Simulation summary

Task: estimate the r2SCAN+U result for the manganese molybdenum oxide Mn2MoO4 [C2/c].
Answer: largest local moment 4.13 μB, saturation magnetization 0.00 T and magnetic energy difference ΔE = E_other − EFM (lowest-energy other order) -51 meV per magnetic atom

Task: estimate the r²SCAN result for the cesium rubidium gadolinium chloride Cs2RbGdCl6 [Fm-3m].
Answer: largest local moment 6.94 μB, saturation magnetization 0.22 T and magnetic energy difference ΔE = E_other − EFM (lowest-energy other order) 0.0 meV per magnetic atom

Task: estimate the r²SCAN result for the chromium iridium nitride Cr2IrN [P-3m1].
Answer: largest local moment 1.89 μB, saturation magnetization 0.00 T, magnitude of the spin polarisation of the Fermi-level density of states 0.0 % and magnetic energy difference ΔE = E_other − EFM (lowest-energy other order) -233 meV per magnetic atom

Task: estimate the r²SCAN result for the potassium iron gallium oxide KFe4GaO8 [P3].
Answer: largest local moment 3.90 μB, saturation magnetization 0.00 T and magnetic energy difference ΔE = E_other − EFM (lowest-energy other order) -367 meV per magnetic atom

Task: estimate the r²SCAN result for the sodium plutonium fluoride Na2PuF6 [P321] (remark: the magnetic order is undecided).
Answer: largest local moment 3.55 μB, saturation magnetization 0.42 T and magnetic energy difference ΔE = E_other − EFM (lowest-energy other order) 0.0 meV per magnetic atom

As measured, MnF3 (monoclinic, C2/c) has an ordered moment of 4 μB (for Mn, 4.2 K).
Q: What does r2SCAN+U give for MnF3 (manganese(III) fluoride) [Pm-3m]?
A: The largest local moment is 3.47 μB, the saturation magnetization is 0.83 T, the magnitude of the spin polarisation of the Fermi-level density of states is 100 % and the magnetic energy difference ΔE = E_other − EFM (lowest-energy other order) is 137 meV per magnetic atom.

Q: What does r²SCAN give for Zr2FeP2 [C2/m]?
A: The largest local moment is 1.44 μB, the saturation magnetization is 0.00 T, the magnitude of the spin polarisation of the Fermi-level density of states is 0.0 % and the magnetic energy difference ΔE = E_other − EFM (lowest-energy other order) is -125.5 meV per magnetic atom.

Q: What does r²SCAN give for the strontium chromium oxide Sr5Cr4O9 [I-4m2]?
A: The largest local moment is 2.75 μB, the saturation magnetization is 0.00 T and the magnetic energy difference ΔE = E_other − EFM (lowest-energy other order) is -285 meV per magnetic atom.

In the lab, LaFe12B6 (R-3m) shows an ordered moment of 0.43 μB (for Fe, neutron diffraction).
Q: What does r²SCAN give for the lanthanum iron boride LaFe12B6 [R-3m]?
A: The largest local moment is 2.58 μB, the saturation magnetization is 1.48 T, the magnitude of the spin polarisation of the Fermi-level density of states is 33 % and the magnetic energy difference ΔE = E_other − EFM (lowest-energy other order) is 81 meV per magnetic atom.

Q: What does r²SCAN give for the lutetium cobalt chromium sulfide LuCo2Cr3S8 [R-3m]?
A: The largest local moment is 2.69 μB, the saturation magnetization is 0.14 T and the magnetic energy difference ΔE = E_other − EFM (lowest-energy other order) is -73 meV per magnetic atom.

Q: What does r2SCAN+U give for the cesium lead manganese fluoride Cs2PbMnF6 [R-3m]?
A: The largest local moment is 4.25 μB, the saturation magnetization is 0.00 T and the magnetic energy difference ΔE = E_other − EFM (lowest-energy other order) is -7 meV per magnetic atom.

Q: What does r²SCAN give for the iron chromium oxide FeCrO3 [R-3]?
A: The largest local moment is 3.77 μB, the saturation magnetization is 0.47 T and the magnetic energy difference ΔE = E_other − EFM (lowest-energy other order) is -209 meV per magnetic atom.

Experiment gives Fe (Fm-3m) an ordered moment of 0.7 μB (γ (fcc), for Fe, approximate, metastable γ-Fe at low temperature). Experiment gives Fe (fcc, Fm-3m) a saturation moment per atom of 2.5 μB (film, metastable fcc, epitaxial, high-spin, lattice constant 3.65 A).
Task: estimate the r²SCAN result for austenite (iron).
Answer: largest local moment 2.93 μB, saturation magnetization 2.70 T, magnitude of the spin polarisation of the Fermi-level density of states 65 % and magnetic energy difference ΔE = E_other − EFM (lowest-energy other order) 66 meV per magnetic atom

Q: What does PBE give for LiAg3Mn2O6 [C2/m]?
A: The largest local moment is 2.39 μB, the saturation magnetization is 0.00 T and the magnetic energy difference ΔE = E_other − EFM (lowest-energy other order) is -22 meV per magnetic atom.

In experiments on La0.5Sr1.5CoO4 (alloy, K2NiF4 type, I4/mmm), the saturation moment per atom is 0.071 μB (0 K).
Task: estimate the r2SCAN+U result for the strontium lanthanum cobalt oxide Sr3LaCo2O8 [Amm2].
Answer: largest local moment 2.84 μB, saturation magnetization 0.00 T and magnetic energy difference ΔE = E_other − EFM (lowest-energy other order) -2 meV per magnetic atom

Q: What does r²SCAN give for Sr2CoSbO6 [P-1]?
A: The largest local moment is 2.94 μB, the saturation magnetization is 0.00 T and the magnetic energy difference ΔE = E_other − EFM (lowest-energy other order) is -28 meV per magnetic atom.